Computed values

cubic LaAlO3 (space group Pm-3m) by PBEsol → onset of strong absorption (10 per μm) 4.670 eV, reflectance at 589 nm 15.23 %, refractive index at 589 nm 2.280, extinction coefficient at 589 nm 0.000, refractive index at 193 nm 2.499, extinction coefficient at 193 nm 0.595; vs lab value: LaAlO3 (R-3c): refractive index = 2 (at 1240 nm, spectroscopic ellipsometry)
Bi₃GaS₃Te₃ (space group Pm), +2.4% (001) biaxial strain by r²SCAN → onset of strong absorption (10 per μm) 1.778 eV, reflectance at 589 nm 47.36 %, refractive index at 589 nm 5.033, extinction coefficient at 589 nm 1.360, refractive index at 193 nm 0.988, extinction coefficient at 193 nm 1.510
Pb2Zn2SeTe3 (space group P-4m2) by GW (G₀W₀@HSE06) → onset of strong absorption (10 per μm) 1.946 eV, reflectance at 589 nm 32.66 %, refractive index at 589 nm 3.543, extinction coefficient at 589 nm 0.637, refractive index at 193 nm 1.350, extinction coefficient at 193 nm 2.026
In2Si2O7 (space group C2/m), at 10 GPa by evGW0@r2SCAN → onset of strong absorption (10 per μm) 7.553 eV, reflectance at 589 nm 6.175 %, refractive index at 589 nm 1.661, extinction coefficient at 589 nm 0.000, refractive index at 193 nm 1.855, extinction coefficient at 193 nm 0.026
HfZr3O8 (space group P422) by HSE06 → onset of strong absorption (10 per μm) 6.214 eV, reflectance at 589 nm 13.00 %, refractive index at 589 nm 2.128, extinction coefficient at 589 nm 0.000, refractive index at 193 nm 2.927, extinction coefficient at 193 nm 0.354
Cu2ZnGeS4 (space group Pmn21), at 12 GPa by HSE06 → onset of strong absorption (10 per μm) 3.920 eV, reflectance at 589 nm 20.02 %, refractive index at 589 nm 2.619, extinction coefficient at 589 nm 0.000, refractive index at 193 nm 2.596, extinction coefficient at 193 nm 1.469; vs lab value: Cu2ZnGeS4 (I-4) at ambient pressure: refractive index = 2.65 (at 886 nm, variable-angle spectroscopic ellipsometry)
Bi₂CN₂O₂ (space group P3̄m1) by HSEsol → onset of strong absorption (10 per μm) 3.321 eV, reflectance at 589 nm 19.08 %, refractive index at 589 nm 2.551, extinction coefficient at 589 nm 0.000, refractive index at 193 nm 2.490, extinction coefficient at 193 nm 2.147
O (space group P42/mnm), at 2 GPa by r2SCAN+D3(BJ) → onset of strong absorption (10 per μm) 6.254 eV, reflectance at 589 nm 3.803 %, refractive index at 589 nm 1.484, extinction coefficient at 589 nm 0.000, refractive index at 193 nm 2.127, extinction coefficient at 193 nm 0.314; vs lab value: O2 (solid) at ambient pressure: refractive index = 1.25 (4 K)
antifluorite dimagnesium germanide by PBEsol+D3(BJ) → onset of strong absorption (10 per μm) 1.876 eV, reflectance at 589 nm 53.20 %, refractive index at 589 nm 6.043, extinction coefficient at 589 nm 1.430, refractive index at 193 nm 0.448, extinction coefficient at 193 nm 2.135; vs lab value: refractive index = 3.9 (at 550 nm, approximate value)
chalcopyrite-type CuPN₂ by PBEsol → onset of strong absorption (10 per μm) 3.074 eV, reflectance at 589 nm 23.20 %, refractive index at 589 nm 2.859, extinction coefficient at 589 nm 0.011, refractive index at 193 nm 2.265, extinction coefficient at 193 nm 0.879
Pb₃ZnTe₄ (space group P4̄3m) by HSE06 → onset of strong absorption (10 per μm) 2.055 eV, reflectance at 589 nm 34.63 %, refractive index at 589 nm 3.773, extinction coefficient at 589 nm 0.553, refractive index at 193 nm 1.006, extinction coefficient at 193 nm 1.927
YScO₃ (yttrium orthoscandate) (space group Pnma), uniaxially strained by -2% along [001] by PBEsol → onset of strong absorption (10 per μm) 4.861 eV, reflectance at 589 nm 15.16 %, refractive index at 589 nm 2.275, extinction coefficient at 589 nm 0.000, refractive index at 193 nm 2.553, extinction coefficient at 193 nm 1.255